compound, symmetry, case, method, result, expt.
Y3Rh2Ag, P4/mmm, biaxially strained by -0.75% in the (001) plane, hybrid DFT (HSE06), volume 21.1 Å³/atom, -
c-Zr3N4, I-43d, -, hybrid DFT (HSE06), volume 10.9 Å³/atom, volume = 10.94 Å³/atom (diffraction)
MgY2Li, P4mm, -, DFT (r2SCAN), formation energy 0.02 eV/atom, -
Sn3TeSe5, R3, biaxially strained by +1.5% in the (0001) plane, optPBE-vdW, volume 29.2 Å³/atom, -